Computed values

- Al₅ZrY₄ in P4/mmm, no. 123: DFT (LDA) density of states within about 0.2 eV of the Fermi energy 0.581 states/eV per atom
- zincblende AlSb, ε_biax = +2% in the (111) plane: DFT-HSE06 calculated smallest direct gap 1.758 eV; vs measured: unstrained AlSb (F-43m): smallest direct gap = 2.3 eV
- La4SeS3At4 in Cm: DFT (LDA) (remark: doubtful: it includes the strain energy of another functional's geometry) formation energy -1.94 eV/atom
- AuSn2 in R-3m: DFT-PBEsol ab-plane ρ × λ 9.578 10⁻¹⁶ Ω m², ρ_0λ along c 11.75 10⁻¹⁶ Ω m²
- ordered Mg₀.₆Zn₀.₄O in C2/m, no. 12: PBEsol+U (remark: doubtful) hole effective mass (harmonic mean over directions) 1.058 mₑ
- LiRbGeF₆ in P312, no. 149, at the lattice parameters of CsLiGeF₆: r²SCAN+D3(BJ)-ATM (remark: without LO-TO splitting) highest-frequency Γ mode without LO–TO splitting 603 cm-1
- SnPb₂SSe₂ in P-3m1, no. 164, ε_biax = -2% in the (10-10) plane: HISS total energy per atom referenced to zero strain 6.806 meV atom⁻¹, average in-plane normal stress (+ tensile, − compressive) -1.996 GPa
- ordered GaP₀.₇₅As₀.₂₅ in P-43m, no. 215: DFT-PBEsol average volume per atom 20.7 A^3/atom
- β-SrSi₂: DFT-PBEsol (remark: doubtful) ħω_p,c 2.843 eV
- AlGa₂Ta in I-4m2, no. 119: HSE03+SOC density of states within about 0.2 eV of the Fermi energy 0.098 states/eV per atom
- AgAsO₃ in R-3, no. 148: DFT-r2SCAN average volume per atom 11.9 A^3/atom; vs measured: AgAsO3 (Pca21): volume = 13.57 Å³/atom (diffraction)
- YRuGeSi2 in Fmm2: DFT-r2SCAN average volume per atom 17.6 A^3/atom
- MgCd3 in Pm-3m: DFT (LDA) density of states within about 0.2 eV of the Fermi energy 0.354 states/eV per atom, average Fermi velocity 12.37 10⁵ m/s
- Ga₂Li₂ScCa in P-3m1, no. 164, ε_biax = +1.5% in the (0001) plane: DFT-PBEsol average volume per atom 20.6 A^3/atom
- Au₂Pd₃Mg in P-3m1, no. 164, at the lattice parameters of MgPd₃Cu₂: WC calculated band gap E_g 0.00 eV
- AlInSc₂N₄ in C2/m, no. 12: PET-MAD-S 1.6 (machine-learned potential) formation energy -1.39 eV/atom
- NbWC in P3m1: PET-MAD-S 1.6 (machine-learned potential) formation energy -0.34 eV/atom
- PtRu in P4/mmm, no. 123: optB88-vdW density of states within about 0.2 eV of the Fermi energy 1.454 states/eV per atom, average Fermi velocity 4.527 10⁵ m/s
- NbTiSr₂O₆ in I4/m, no. 87, uniaxial strain ε = +1% along [110]: DFT-r2SCAN density of states within about 0.2 eV of the Fermi energy 0.221 states/eV per atom, total energy per atom referenced to zero strain 1.095 meV atom⁻¹, uniaxial tensile stress (negative in compression) 2.772 GPa
- SnMnCu₂OSe₃ in Cm, no. 8: DFT-r2SCAN formation energy -0.60 eV/atom
- Sn₂Pd₂Ba in P-1, no. 2: DFT-HSE06 (remark: doubtful) calculated band gap E_g 0.00 eV
- AlTi₂ in P6₃/mmc, no. 194: r²SCAN+D3(BJ) average volume per atom 16.1 A^3/atom
- MoNbZr₂N₄ in Pmm2, no. 25: DFT-r2SCAN density of states within about 0.2 eV of the Fermi energy 0.432 states/eV per atom
- NbRhBa₂O₆ in Fm-3m, no. 225: DFT-r2SCAN formation energy -2.72 eV/atom